First-principles data

- As (Pm-3m, cubic): PBE+rVV10L elastic constant C44 23.35 GPa, Poisson's ratio (Hill average) 0.298, longitudinal speed of sound in a polycrystal 4.688 km/s, transverse speed of sound in a polycrystal 2.515 km/s, elastic Debye temperature 307.3 K; vs measured: As (rhombohedral, R-3m): Debye temperature 290 K (calorimetric, from specific heat between θ/2 and θ)
- fcc Cu: DFT-PBEsol elastic constant C44 91.33 GPa, Poisson's ratio (Hill average) 0.342, longitudinal speed of sound in a polycrystal 5.129 km/s, transverse speed of sound in a polycrystal 2.516 km/s, elastic Debye temperature 373.2 K; vs measured: C44 75.1 GPa (fcc, single crystal, 298 K), Poisson's ratio 0.33 (fcc, approximate), longitudinal speed of sound 4660 m/s (ultrasonic), transverse speed of sound 2.325 km/s (298 K, annealed), Debye temperature 320 K (calorimetric)
- Al₂NP (P-4m2, tetragonal): PET-OMAD-S (machine-learned potential) elastic constant C44 77.85 GPa
- NbP (I41md): DFT-PBEsol elastic constant C44 111.8 GPa, Poisson's ratio (Hill average) 0.261, longitudinal speed of sound in a polycrystal 7.349 km/s, transverse speed of sound in a polycrystal 4.179 km/s, elastic Debye temperature 554.3 K; vs measured: C44 109 GPa (tetragonal non-centrosymmetric, single crystal, 77 K, ultrasound pulse-echo)
- VC (Fm-3m), on the lattice of TiC: DFT-PBEsol elastic constant C44 164.2 GPa, Poisson's ratio (Hill average) 0.174, longitudinal speed of sound in a polycrystal 8.701 km/s, transverse speed of sound in a polycrystal 5.468 km/s, elastic Debye temperature 834.3 K; vs measured: unstrained VC (cubic, Fm-3m): Poisson's ratio 0.22
- HgZnS2 (P63mc): PET-OMAD-S (machine-learned potential) elastic constant C44 20.88 GPa, Poisson's ratio (Hill average) 0.343, longitudinal speed of sound in a polycrystal 3.931 km/s, transverse speed of sound in a polycrystal 1.922 km/s, elastic Debye temperature 229.1 K
- GeSi₇C₈ (P3m1, trigonal): PET-OMat-S (machine-learned potential) elastic constant C44 153.4 GPa, Poisson's ratio (Hill average) 0.161, Vickers hardness (empirical estimate) 26.83 GPa, longitudinal speed of sound in a polycrystal 11.14 km/s, transverse speed of sound in a polycrystal 7.077 km/s, elastic Debye temperature 1052 K
- NaCuTaNbO₆ (R3, rhombohedral): SevenNet-l3i5 (machine-learned potential) elastic constant C44 46.70 GPa, Poisson's ratio (Hill average) 0.352, longitudinal speed of sound in a polycrystal 5.851 km/s, transverse speed of sound in a polycrystal 2.796 km/s, elastic Debye temperature 411.3 K